DFT results

Compound; Symmetry; System; Theory; Remark; Result; expt.
Nb6PbGe; P-6m2; -; LDA; -; density of states N(E) averaged over approximately EF ± 0.2 eV 1.099 states/eV per atom; -
tetragonal Mn-Ga-Al-Pb compound Mn2GaAl2Pb; P4mm; lattice fixed to that of Mn2GaAl2Ge; LDA; -; "density of states N(E) averaged over approximately EF ± 0.2 eV 0.350 states/eV per atom; spin polarization ratio near the Fermi energy -11.28 %; maximum atom-resolved spin moment 1.869 μ_B"; -
monoclinic MoPtS3Se; Pm; -; rVV10; -; density of states N(E) averaged over approximately EF ± 0.2 eV 0.592 states/eV per atom; -
WP; I41md; -; RPBE; -; "density of states N(E) averaged over approximately EF ± 0.2 eV 0.528 states/eV per atom; average Fermi velocity 4.769 10⁵ m/s"; -
trigonal Pd-Ni-Ag-Sn compound PdNiAg2Sn4; P-3m1; -; r²SCAN; -; density of states N(E) averaged over approximately EF ± 0.2 eV 0.368 states/eV per atom; -
orthorhombic CrCS; Pmn21; (001) in-plane biaxial strain of +0.8%; SCAN; -; "density of states N(E) averaged over approximately EF ± 0.2 eV 0.650 states/eV per atom; E_strain 0.841 meV per atom; ⟨σ∥⟩ (tension positive) 1.513 GPa"; -
orthorhombic PtSi; Pnma; -3.6% biaxial strain in the (001) plane; PBEsol; -; "density of states N(E) averaged over approximately EF ± 0.2 eV 0.265 states/eV per atom; E_strain 36.93 meV per atom; ⟨σ∥⟩ (tension positive) -11.15 GPa"; -
alpha-Zr; P63/mmc; -; PBE; -; "density of states N(E) averaged over approximately EF ± 0.2 eV 1.012 states/eV per atom; polycrystalline shear modulus in the Voigt-Reuss-Hill approximation 34.14 GPa; E_Hill 91.39 GPa; elastic modulus C11 144.2 GPa; elastic modulus C12 65.52 GPa; elastic modulus C13 66.58 GPa"; shear modulus = 34.8 GPa (polycrystal, 293 K, annealed high-purity rod), Young's modulus = 99 GPa (hcp, polycrystal, commercially pure grade 702, may contain Hf), C11 = 143.4 GPa (single crystal, ultrasonic), C12 = 72.8 GPa (single crystal, ultrasonic), C13 = 65.88 GPa (hcp, single crystal, 298 K)
hexagonal tantalum molybdenum sulfide (TaMoS4); P-6m2; (0001) in-plane biaxial strain of +3%; r²SCAN; -; density of states N(E) averaged over approximately EF ± 0.2 eV 0.400 states/eV per atom; -
rhombohedral SiNbCN; R3m; -; PBEsol; -; "density of states N(E) averaged over approximately EF ± 0.2 eV 0.153 states/eV per atom; average Fermi velocity 4.745 10⁵ m/s"; -
awaruite (Ni3Fe); -; lattice fixed to that of Ni3Al; PBEsol; -; "density of states N(E) averaged over approximately EF ± 0.2 eV 0.767 states/eV per atom; average Fermi velocity 2.858 10⁵ m/s; spin polarization ratio near the Fermi energy -59.10 %; maximum atom-resolved spin moment 2.862 μ_B; isotropically averaged Drude plasma energy 5.874 eV; direction-averaged ρλ 8.406 10⁻¹⁶ Ω m²"; unstrained Ni3Fe (Pm-3m): ordered moment = 2.75 μB (for Fe, neutron diffraction)
hexagonal Li4CuAsF3; P6/mmm; +3.6% [0001]/[11-20] shear strain; PBEsol; -; "density of states N(E) averaged over approximately EF ± 0.2 eV 0.448 states/eV per atom; E_strain 0.142 meV per atom; τ_shear 0.104 GPa"; -
tetragonal manganese aluminum germanide (Mn6AlGe); P4/mmm; -; PBEsol; not the ground state; "density of states N(E) averaged over approximately EF ± 0.2 eV 1.244 states/eV per atom; spin polarization ratio near the Fermi energy 36.94 %; maximum atom-resolved spin moment 1.748 μ_B"; -
cubic Mg-Au-Sn compound MgAuSn; F-43m; lattice fixed to that of MgCuSn; PBE; -; "density of states N(E) averaged over approximately EF ± 0.2 eV 0.319 states/eV per atom; average Fermi velocity 10.64 10⁵ m/s"; -
cubic HfSe2 (hafnium(IV) selenide); Fm-3m; -; WC; -; "density of states N(E) averaged over approximately EF ± 0.2 eV 0.297 states/eV per atom; average Fermi velocity 5.376 10⁵ m/s"; -
tetragonal Mg-In compound MgIn3; I4/mmm; -; LDA; -; "density of states N(E) averaged over approximately EF ± 0.2 eV 0.400 states/eV per atom; average Fermi velocity 12.78 10⁵ m/s; polycrystalline shear modulus in the Voigt-Reuss-Hill approximation 8.01 GPa; E_Hill 22.74 GPa; energy relative to the P4/mmm phase -6.15 meV per atom; νH 0.419"; -
tetragonal Ge5Sn; I-4m2; -; SCAN; -; density of states N(E) averaged over approximately EF ± 0.2 eV 0.047 states/eV per atom; -
cubic In2O (diindium monoxide); Pn-3m; -; PBEsol; -; density of states N(E) averaged over approximately EF ± 0.2 eV 0.561 states/eV per atom; -
hexagonal scandium nickel telluride (Sc6NiTe2); P-62m; -; LDA; -; density of states N(E) averaged over approximately EF ± 0.2 eV 1.311 states/eV per atom; -
KHgCl3; Pm-3m; -; TPSS; -; density of states N(E) averaged over approximately EF ± 0.2 eV 0.063 states/eV per atom; -
Pb4CI4; I4/mmm; on the lattice of Ca4CI4; r²SCAN; -; density of states N(E) averaged over approximately EF ± 0.2 eV 0.283 states/eV per atom; -
rhombohedral calcium gallium antimonide (CaGa2Sb2); R-3m; -; PBE; -; density of states N(E) averaged over approximately EF ± 0.2 eV 0.072 states/eV per atom; -
cubic TaC (tantalum(IV) carbide); Fm-3m; lattice fixed to that of PaC; LDA; -; "density of states N(E) averaged over approximately EF ± 0.2 eV 0.498 states/eV per atom; average Fermi velocity 6.800 10⁵ m/s"; -
rhombohedral Sn4C3Ge; R3m; -; LDA; -; density of states N(E) averaged over approximately EF ± 0.2 eV 0.229 states/eV per atom; -